{"formula": "rutile magnesium difluoride", "case": "under 3 GPa", "xc": "DFT-PBEsol", "remark": "without LO-TO splitting", "highest-frequency Γ mode without LO–TO splitting [cm-1]": 529, "experiment": "MgF2 (rutile, P42/mnm) at ambient pressure: highest zone-centre phonon = 511.2 cm⁻¹ (single crystal, 300 K, Raman spectroscopy)"}
{"formula": "cubic caesium potassium antimonide", "xc": "DFT-PBEsol", "remark": "without LO-TO splitting", "highest-frequency Γ mode without LO–TO splitting [cm-1]": 110}
{"formula": "hexagonal close-packed elemental magnesium", "xc": "DFT-PBEsol", "remark": "without LO-TO splitting", "highest-frequency Γ mode without LO–TO splitting [cm-1]": 256, "experiment": "highest zone-centre phonon = 7.23 THz, or 241 cm⁻¹ (hcp, 290 K, Γ3+ mode, from force-constant fit to measured phonon data)"}
{"formula": "CaNi₂Ge₂", "sg": "I4/mmm, No. 139", "xc": "PET-OMAD-S (machine-learned potential)", "remark": "without LO-TO splitting", "highest-frequency Γ mode without LO–TO splitting [cm-1]": 260}
{"formula": "Hf₂TaC₃", "sg": "P3̄m1, No. 164", "xc": "DFT (LDA)", "remark": "without LO-TO splitting", "highest-frequency Γ mode without LO–TO splitting [cm-1]": 674}
{"formula": "gamma titanium monoaluminide", "case": "under 20 GPa", "xc": "DFT-PBEsol", "remark": "without LO-TO splitting", "highest-frequency Γ mode without LO–TO splitting [cm-1]": 390}
{"formula": "barium boride (BaB₆)", "sg": "Pm3̄m, No. 221", "xc": "DFT-PBE", "remark": "without LO-TO splitting", "highest-frequency Γ mode without LO–TO splitting [cm-1]": 1101}
{"formula": "L12 TaCo₃", "xc": "EAM (force field)", "remark": "without LO-TO splitting", "highest-frequency Γ mode without LO–TO splitting [cm-1]": 285}
{"formula": "CaGaSiH", "sg": "P3m1", "xc": "PET-OMAD-S (machine-learned potential)", "remark": "without LO-TO splitting", "highest-frequency Γ mode without LO–TO splitting [cm-1]": 1137}
{"formula": "HfWVC₂", "sg": "R3m, No. 160", "xc": "DFT-r2SCAN", "remark": "without LO-TO splitting", "highest-frequency Γ mode without LO–TO splitting [cm-1]": 673}
{"formula": "WMoGe", "sg": "P3m1, No. 156", "xc": "PET-OMat-S (machine-learned potential)", "remark": "without LO-TO splitting", "highest-frequency Γ mode without LO–TO splitting [cm-1]": 231}
{"formula": "NaCl-type scandium monoantimonide", "case": "under 1.5 GPa", "xc": "PET-OMAD-S (machine-learned potential)", "remark": "without LO-TO splitting", "highest-frequency Γ mode without LO–TO splitting [cm-1]": 223}
{"formula": "γ-MoC", "sg": "P-6m2", "case": "at 5 GPa", "xc": "DFT-PBEsol", "remark": "without LO-TO splitting", "highest-frequency Γ mode without LO–TO splitting [cm-1]": 621}
{"formula": "CdCSe₃", "sg": "R3̄c, No. 167", "xc": "SevenNet-0+D3(BJ) (machine-learned potential)", "remark": "without LO-TO splitting", "highest-frequency Γ mode without LO–TO splitting [cm-1]": 778}
{"formula": "Ga₂AlP₂As", "sg": "Cm, No. 8", "xc": "PET-OMat-S+D3(BJ) (machine-learned potential)", "remark": "without LO-TO splitting", "highest-frequency Γ mode without LO–TO splitting [cm-1]": 438}
{"formula": "B2 PdCu", "sg": "Pm3̄m, No. 221", "case": "+2% uniaxial deformation along [110], cell otherwise fixed", "xc": "DFT-r2SCAN", "remark": "without LO-TO splitting", "highest-frequency Γ mode without LO–TO splitting [cm-1]": 214}
{"formula": "HfWCN", "sg": "P3m1, No. 156", "xc": "DFT-PBEsol", "remark": "without LO-TO splitting", "highest-frequency Γ mode without LO–TO splitting [cm-1]": 720}
{"formula": "BaCd₂P₂", "sg": "P3̄m1, No. 164", "xc": "PET-OMAD-S (machine-learned potential)", "remark": "without LO-TO splitting", "highest-frequency Γ mode without LO–TO splitting [cm-1]": 254, "experiment": "highest zone-centre phonon = 262 cm⁻¹ (powder, Raman)"}
{"formula": "AlB₂P₂As", "sg": "I4̄m2, No. 119", "xc": "DFT-PBEsol", "remark": "without LO-TO splitting", "highest-frequency Γ mode without LO–TO splitting [cm-1]": 693}
{"formula": "lanthanum scandium oxide (LaScO₃)", "sg": "P6̄m2, No. 187", "case": "under 1.5 GPa", "xc": "DFT-PBEsol", "remark": "without LO-TO splitting", "highest-frequency Γ mode without LO–TO splitting [cm-1]": 660}
{"formula": "orthorhombic iron diselenide", "case": "under 2 GPa", "xc": "DFT-PBEsol", "remark": "without LO-TO splitting", "highest-frequency Γ mode without LO–TO splitting [cm-1]": 335}
{"formula": "ordered Sc₀.₅Al₀.₅N", "sg": "P4̄m2, No. 115", "case": "-0.8% equibiaxial strain in (001)", "xc": "PET-MAD-S 1.6+D3(BJ) (machine-learned potential)", "remark": "without LO-TO splitting", "highest-frequency Γ mode without LO–TO splitting [cm-1]": 700}
{"formula": "α-lithium aluminium oxide", "xc": "PET-OMat-S (machine-learned potential)", "remark": "without LO-TO splitting", "highest-frequency Γ mode without LO–TO splitting [cm-1]": 698}
{"formula": "half-Heusler ScPdSb", "xc": "DFT-PBEsol", "remark": "without LO-TO splitting", "highest-frequency Γ mode without LO–TO splitting [cm-1]": 219}
{"formula": "CuWMoAl", "sg": "F4̄3m, No. 216", "xc": "EAM (force field)", "remark": "without LO-TO splitting", "highest-frequency Γ mode without LO–TO splitting [cm-1]": 273}
{"formula": "ordered Zr₀.₅Hf₀.₅N", "sg": "R3̄m, No. 166", "xc": "DFT-PBEsol", "remark": "without LO-TO splitting", "highest-frequency Γ mode without LO–TO splitting [cm-1]": 525}
{"formula": "TiNbN", "sg": "P3m1, No. 156", "xc": "PET-OMat-S (machine-learned potential)", "remark": "without LO-TO splitting", "highest-frequency Γ mode without LO–TO splitting [cm-1]": 551}
{"formula": "InGaN2", "sg": "P-4m2", "xc": "revPBE", "remark": "without LO-TO splitting", "highest-frequency Γ mode without LO–TO splitting [cm-1]": 575}
{"formula": "WIrGe₂", "sg": "Fm3̄m, No. 225", "xc": "PET-MAD-S 1.6 (machine-learned potential)", "remark": "without LO-TO splitting", "highest-frequency Γ mode without LO–TO splitting [cm-1]": 206}
{"formula": "AlB2-type yttrium diboride", "sg": "P6/mmm, No. 191", "case": "+1.5% equibiaxial strain in (101̄0)", "xc": "PET-MAD-S 1.6 (machine-learned potential)", "remark": "without LO-TO splitting", "highest-frequency Γ mode without LO–TO splitting [cm-1]": 600}
{"formula": "YBi₂O₄Cl", "sg": "P4/mmm, No. 123", "xc": "DFT-PBEsol", "remark": "without LO-TO splitting", "highest-frequency Γ mode without LO–TO splitting [cm-1]": 535}
{"formula": "NaCl-type potassium bromide", "xc": "PET-OMAD-S (machine-learned potential)", "remark": "without LO-TO splitting", "highest-frequency Γ mode without LO–TO splitting [cm-1]": 109, "experiment": "KBr (Fm-3m): highest zone-centre phonon = 115 cm⁻¹ (film, far-infrared transmission)"}